Calculated properties

compound  space group  case  theory  remark  atomic volume [A^3/atom]  lab value
monoclinic RbFeSe₂  #15  -  PBEsol  -  27.7  -
cubic Ba₂FeAgO₆  #225  -  MS-PBEl  not the ground state  13.4  -
rock salt stannous telluride  -  -  WC  -  31.6  volume = 31.11 Å³/atom (diffraction)
rhombohedral Sr₂AuN  #166  -  r2SCAN  -  24.3  Sr2AuN (Cmcm): volume = 23.61 Å³/atom (diffraction)
tetragonal YSc₂Au₃  #123  -  PET-OMat-S (machine-learned potential)  -  20.9  -
chalcopyrite Ga₂PAs  -  -  PET-OMat-S+D3(BJ) (machine-learned potential)  -  21.5  -
orthorhombic SrCaMgP₂  #36  -  PET-MAD-S 1.6 (machine-learned potential)  -  24.9  -
monoclinic Y₃AlSe₂  #12  -  PBEsol  -  24.1  -
orthorhombic CuBiS₂  #62  4.5 GPa  r2SCAN  -  20.6  CuBiS2 (Pnma) at ambient pressure: volume = 21.85 Å³/atom (diffraction)
FeRuRh10  C2/m  -  vdW-DF2  not the ground state  15.1  -
orthorhombic KRbZnSe₂  #46  -  PBEsol  -  30.1  -
tetragonal Cd₅OS₄  #119  -  HSE06  -  23.3  -